## ScInAl<sub>2</sub>N<sub>4</sub> (scandium indium aluminum nitride) (#166), (0001)-plane biaxial strain: -2.4%
GGA-PBEsol results
volume per atom: 9.7 Å³/atom

## YC<sub>8</sub> (yttrium carbide) (#191)
r²SCAN+rVV10 results
electronic DOS in a window of about ±0.2 eV centered on the Fermi energy: 0.169 states/eV per atom

## Ag<sub>3</sub>AlGa<sub>2</sub>O<sub>6</sub> (silver aluminum gallium oxide) (#12), [001] axis strained by +2%, remaining dimensions unchanged
r²SCAN results
ΔE vs. the undeformed cell: 5.812 meV/atom
uniaxial stress σ (positive in tension): 7.804 GPa

## GaB<sub>4</sub>P<sub>4</sub>Sb (#82)
HLE17 results
hole eff. mass (directional harmonic avg.): 0.385 m0

## Sr<sub>2</sub>ZnMoO<sub>6</sub> (strontium zinc molybdenum oxide) (#87)
WC results
remark: doubtful: it includes the strain energy of another functional's geometry
ΔE<sub>f</sub>: -2.43 eV/atom

## tetragonal SrLaS2F (P4/nmm)
HISS+SOC results
calculated direct band gap: 1.380 eV
hole eff. mass (directional harmonic avg.): 1.338 m0

## CaZr2Pt3 (P4/mmm)
HSE results
electronic DOS in a window of about ±0.2 eV centered on the Fermi energy: 0.510 states/eV per atom

## Y<sub>4</sub>PNS<sub>2</sub> (#10)
LDA results
electronic DOS in a window of about ±0.2 eV centered on the Fermi energy: 0.307 states/eV per atom

## Ba-Pt-Ga compound BaPtGa (#129)
MACE-MPA-0 (machine-learned potential) results
ΔE<sub>f</sub>: -0.69 eV/atom

## Rb4MgP2 (R-3m)
SevenNet-0 (machine-learned potential) results
volume per atom: 42.4 Å³/atom

## Cd<sub>3</sub>Zn<sub>5</sub>S<sub>6</sub>Se<sub>2</sub> (#156)
MACE-MPA-0 (machine-learned potential) results
Voigt–Reuss–Hill shear modulus: 20.33 GPa
E<sub>VRH</sub>: 54.40 GPa
elastic stiffness constant C<sub>11</sub>: 84.51 GPa
elastic stiffness constant C<sub>12</sub>: 41.60 GPa
elastic stiffness constant C<sub>13</sub>: 35.55 GPa
elastic stiffness constant C<sub>33</sub>: 110.4 GPa

## zinc-blende GaN (F-43m), -0.8% biaxial strain in the (001) plane
r²SCAN results
ΔE vs. the undeformed cell: 1.292 meV/atom
mean in-plane stress (negative in compression): -2.191 GPa

## ZnCdI<sub>4</sub> (zinc cadmium iodide) (#17)
HSE results
calculated band gap: 3.67 eV

## BSi<sub>2</sub>P (#122), at 8 gigapascals
GGA-PBEsol results
remark: without LO-TO splitting
highest-frequency Γ mode without LO–TO splitting: 821 1/cm

## BaPtGe<sub>3</sub> (barium platinum germanide) (#107)
HISS+SOC results
volume per atom: 21.2 Å³/atom
measured: volume = 21.31 Å³/atom (293 K, diffraction)

## CaAuO<sub>2</sub> (calcium gold oxide) (#12)
WC results
calculated band gap: 1.31 eV

## Hf2Nb2CN3 (P4/mmm)
GGA-PBEsol results
remark: without LO-TO splitting
highest-frequency Γ mode without LO–TO splitting: 636 1/cm

## TaMo5 (P2/m), +1% uniaxial strain along [100]
HSE results
calculated band gap: 0.00 eV

## ZnB2O4 (C2/c)
MS-B86bl results
ΔE<sub>f</sub>: -1.98 eV/atom

## Zr-Cu-Ag compound ZrCuAg<sub>2</sub> (#139)
HSE results
electronic DOS in a window of about ±0.2 eV centered on the Fermi energy: 0.440 states/eV per atom
mean Fermi velocity ⟨v<sub>F</sub>⟩: 4.959 10⁵ m/s

## Re2MoS5Te (Cm)
r²SCAN+D3(BJ) results
electronic DOS in a window of about ±0.4 eV centered on the Fermi energy: 0.391 states/eV per atom
highest Γ-point phonon frequency of the simulation cell: 407.8 1/cm

## Hf<sub>2</sub>AlB<sub>6</sub> (hafnium aluminum boride) (#191)
HSE results
volume per atom: 9.4 Å³/atom

## SrAs<sub>2</sub>Se<sub>4</sub> (#1)
r²SCAN results
mean electronic dielectric constant ε<sub>∞</sub>: 7.320
zero-frequency electronic refractive index (directional average): 2.705

## Zr-Pd-Ag compound Zr<sub>2</sub>Pd<sub>3</sub>Ag (#99)
HSE results
electronic DOS in a window of about ±0.4 eV centered on the Fermi energy: 0.318 states/eV per atom